At the hybrid DFT (HSE06) level, Ge6SSe4Te in Cm (at 1.5 GPa) shows a longest center-to-vertex distance in the S coordination polyhedron of 3.132 Å and a relative change in volume ΔV/V0 of -4.039 %. At the r2SCAN+SOC level, Ta2PtSiGe in I4/m shows a theoretical electronic band gap of 0.0 eV. At the TPSS level, TaNbBiO7F in Amm2 (remark: doubtful: it includes the strain energy of another functional's geometry) shows an enthalpy of formation of -2.1 eV per atom. At the HSE06+D3 level, C16H28N2O2Zn in C2 shows a lattice constant a of 21.29 Å, a lattice constant b of 5.634 Å, a length of lattice vector c of 17.44 Å, a theoretical density of 1.365 g/cc, a mean distance to the closest neighbouring atom of 1.141 Å and a lattice parameter β (conventional cell) of 126.5 °. Experiment gives it a = 21.57, b = 5.671, c = 17.928 Å (single crystal, 110 K, single-crystal X-ray diffraction, on the paper's own axes). According to MACE-MPA-0+D3(BJ) (machine-learned potential), tetragonal CsAuBr3 perovskite (ε_biax = -2.4% in the (001) plane) has a strain energy of 5.432 meV/atom and an average of the two in-plane principal stresses (tension taken as positive) of -1.148 GPa. According to r2SCAN+D3(BJ), C18H16N2O4 in P-1 (P = 3 GPa) has a cell volume per atom of 8 Å^3/atom. As measured, C18H16N2O4 (P-1) at ambient pressure has a volume of 9.92 Å³/atom (293 K, diffraction). At the rVV10 level, C2H10N2OTe3W in P21/c shows a θD from elastic constants of 186.6 K. At the rev-vdW-DF2 level, 1T-VTe2 (ε_biax = +3% in the (0001) plane) shows a net magnetization of 0.4 μB per atom. At the DFT (r2SCAN) level, Fe2NiAlC in P4/mmm shows a net magnetization of 0.8 μB per atom. According to PET-MAD-S 1.6 (machine-learned potential), Pb2Mg2SnSe5 in R3m has a Voigt–Reuss–Hill shear modulus of 28.58 GPa, a polycrystalline Young's modulus (Hill) of 72.95 GPa, an elastic modulus C11 of 85.76 GPa, an elastic modulus C12 of 34.41 GPa, an elastic modulus C13 of 39.40 GPa and an elastic modulus C33 of 91.53 GPa. According to DFT (PBEsol), PuAl3 in R-3m (+3.6% uniaxial deformation along [11-20], cell otherwise fixed) (remark: not the ground state) has a net magnetization of 1.4 μB per atom. At the hybrid DFT (HSE06) level, NbCu3Al in Cmcm (+1.5% uniaxial deformation along [001], cell otherwise fixed) shows a near-Fermi-level density of states (DOS, window half-width ≈ 0.2 eV) of 0.354 states/eV per atom.